First-principles data

Q: What does a learned potential, on slabs that it relaxed and DFT didn't give for Tl2Hg3Se4 (space group C2/c)?
A: The weighted surface energy ⟨γ⟩ from the Wulff construction (slabs optimised with an ML potential, not with DFT) is 0.34 J m⁻², the surface area share of the dominant form in the equilibrium morphology (slabs relaxed by ML potential, not DFT) is 27 %, the equilibrium crystal shape (ECS) flatness (slabs relaxed by ML potential, not DFT) is 1.21, the Wulff shape elongation (MLIP-relaxed slabs, no DFT relaxation) is 1.173 and the equilibrium morphology sphericity (slabs optimised by ML potential, not by DFT) is 0.93.

Q: What does r2SCAN meta-GGA give for orthorhombic GeO16Sn7 (space group #71)?
A: The average volume per atom is 11.7 Å^3/atom.

Task: estimate the r²SCAN+rVV10 result for monoclinic BiIn3S4 (space group #9).
Answer: ρ 5.57 g/cm3, decomposition energy (negative if stable) 118 meV atom⁻¹ and E_coh 3.39 eV/atom

Task: estimate the the study of a defect (r²SCAN, against HSE06's band edges, with one trapped carrier's self-interaction removed) result for Sr on Sc's site in Sc3Ga5O12 (space group Ia-3d).
Answer: defect formation energy for a midgap Fermi level, minimized over the allowed atomic chemical potentials 0.19 eV and formation energy of the defect on its preferred site (Fermi level at midgap, most favourable chemical potentials) 0.19 eV

Task: estimate the r2SCAN meta-GGA result for an orthorhombic La2O5Zr(210) slab (space group #62).
Answer: E_surf 0.81 J m⁻²

Task: estimate the r2SCAN meta-GGA result for monoclinic Se8Zr5 (space group #12).
Answer: average volume per atom 24.4 Å^3/atom

Task: estimate the r²SCAN+rVV10 result for a monoclinic Al2InSb3(010) slab (space group #9).
Answer: E_surf 0.66 J m⁻²

Task: estimate the r²SCAN+rVV10 result for a tetragonal Ga3GeK(101) slab (space group #107).
Answer: E_surf 0.68 J m⁻²

Task: estimate the r2SCAN meta-GGA result for monoclinic Be2Te3Zn (space group #9).
Answer: formation energy E_f of the most favorable swap defect between two different elements 0.05 eV

Q: What does DD-RSH-CAM with spin-orbit coupling give for monoclinic CaGe3S4 (space group #6)?
A: The calculated band-gap energy is 1.06 eV.

Task: estimate the r2SCAN meta-GGA result for monoclinic Ag2O6TeZn2 (space group #12).
Answer: average volume per atom 13.9 Å^3/atom

Q: What does r2SCAN meta-GGA give for Ta6C5 (space group C2/m)?
A: The average volume per atom is 11.9 Å^3/atom.

Q: What does r2SCAN meta-GGA give for tetragonal TcTi3Zn2 (space group #123)?
A: The ρ is 6.73 g/cm3, the decomposition energy (negative if stable) is 5 meV atom⁻¹ and the DOS at the Fermi level is 0.51 per eV per atom.

Task: estimate the derived from HSE06, and from the study of self-trapping (r²SCAN, with the carrier's self-interaction removed), with any spin-orbit correction result for cubic HgMg3S4 (space group #215).
Answer: calculated bandgap with any SOC correction, minus the depth of the hole polaron level 1.78 eV

Q: What does r2SCAN meta-GGA give for rhombohedral GaMg3Pt4 (space group #146)?
A: The average volume per atom is 15.7 Å^3/atom.

Task: estimate the r2SCAN meta-GGA result for trigonal C5N6 (space group #154).
Answer: average volume per atom 15.0 Å^3/atom
In experiments on it, the volume is 14.31 Å³/atom (150 K, diffraction).